## SnSbTe3 (#11)
r²SCAN+rVV10 results
cell volume per atom: 32.4 Å³/atom

## α-Ta2C (P-3m1)
r2SCAN meta-GGA results
cell volume per atom: 13.8 Å³/atom
experiment: volume 13.77 Å³/atom (293 K, diffraction)

## SrNi2Al9 (P6/mmm)
r2SCAN meta-GGA results
cell volume per atom: 17.5 Å³/atom

## DyAgHg (P63/mmc), no spin
r2SCAN meta-GGA results
cell volume per atom: 22.4 Å³/atom

## ZrRu3C (Pm-3m)
r2SCAN meta-GGA results
cell volume per atom: 13.5 Å³/atom

## SnCdNa2S4 (#82)
r²SCAN+rVV10 results
cell volume per atom: 25.9 Å³/atom

## ZnTi4O2 (#63)
r2SCAN meta-GGA results
cell volume per atom: 12.3 Å³/atom

## SnGa2MgN4 (#31)
r2SCAN meta-GGA results
cell volume per atom: 12.6 Å³/atom

## Co2U3Si7 (#65)
r2SCAN meta-GGA results
cell volume per atom: 16.4 Å³/atom

## Rb2Sb4S7 (#14)
r²SCAN+rVV10 results
cell volume per atom: 28.1 Å³/atom
experiment: volume 28.39 Å³/atom (diffraction)

## PbAg3 (#139)
r2SCAN meta-GGA results
cell volume per atom: 20.0 Å³/atom

## ordered Zr0.25Ti0.75Al (#123)
r2SCAN meta-GGA results
cell volume per atom: 16.9 Å³/atom

## Na2AuP (Cmcm)
r2SCAN meta-GGA results
cell volume per atom: 21.3 Å³/atom

## BaNa2GeTe4 (#121)
HSE06 hybrid DFT results
cell volume per atom: 33.0 Å³/atom

## Y3Sb2Te (#71)
r²SCAN+rVV10 results
cell volume per atom: 29.4 Å³/atom

## IrMn8 (#139)
r2SCAN meta-GGA results
cell volume per atom: 14.3 Å³/atom